Calculated properties

- Zn2Au2Y2LaSi4 (#71): r2SCAN meta-GGA average volume per atom 20 Å3/atom
- Ru6Sc2BC (#225): r2SCAN meta-GGA average volume per atom 14 Å3/atom
- RhMoV6 (#65): r2SCAN meta-GGA average volume per atom 13 Å3/atom
- GaSnBi (I4mm): r²SCAN+rVV10 average volume per atom 25 Å3/atom
- GaPtRh2 (#123): r2SCAN meta-GGA average volume per atom 14 Å3/atom
- SrNi2Zn (R3m): r2SCAN meta-GGA average volume per atom 19 Å3/atom
- ThCo2SiC (Cmcm): r2SCAN meta-GGA average volume per atom 14 Å3/atom
- Ag3ZrSc4 (#123): r2SCAN meta-GGA average volume per atom 21 Å3/atom
- Co2CuO4 (#8): r²SCAN+U average volume per atom 10 Å3/atom
- Ba2RhAuZn6 (Fm-3m): r2SCAN meta-GGA average volume per atom 24 Å3/atom
- Ca3BiTe4 (I4/mmm): r²SCAN+rVV10 average volume per atom 33 Å3/atom
- Ti3Ba2S8 (#12): r²SCAN+rVV10 average volume per atom 25 Å3/atom
- NiSe (#164): r²SCAN+rVV10 average volume per atom 18 Å3/atom; vs experimental value: NiSe (P63/mmc): volume 15.55 Å³/atom (diffraction)
- U2O5 (#15): r²SCAN+U average volume per atom 16 Å3/atom; vs experimental value: U2O5 (Pnma): volume 16.04 Å³/atom (diffraction)
- Y2TiPt4Si3 (P-4m2): r2SCAN meta-GGA average volume per atom 18 Å3/atom
- Rh2NaSiP (#107): r2SCAN meta-GGA average volume per atom 16 Å3/atom
- GaPtCa4 (#15): r2SCAN meta-GGA average volume per atom 30 Å3/atom
- TbHg3 (P63/mmc): r2SCAN meta-GGA average volume per atom 23 Å3/atom
- Cu3Ag2Cl8 (#12): r²SCAN+U average volume per atom 22 Å3/atom
- C10H6N2O2 (P-1): r²SCAN+rVV10 average volume per atom 10 Å3/atom; vs experimental value: volume 11.17 Å³/atom (293 K, diffraction)
- AgCuCa2 (#11): r2SCAN meta-GGA average volume per atom 25 Å3/atom
- Pu2Ba5O12 (#2): r²SCAN+U average volume per atom 19 Å3/atom
- AgPt2Ba2 (#71): r2SCAN meta-GGA average volume per atom 26 Å3/atom
- TaFrSiS5 (#2): r²SCAN+rVV10 average volume per atom 26 Å3/atom